β′-AgZn (Pm-3m) by DFT (PBE) (remark: without LO-TO splitting) -> highest zone-center phonon frequency 145 cm-1
rhombohedral KPd<sub>2</sub>O<sub>3</sub> (R-3m) by PET-OMat-S (machine-learned potential) -> volume 17.3 Å³/atom; vs experiment: volume 16.66 Å³/atom (293 K, diffraction)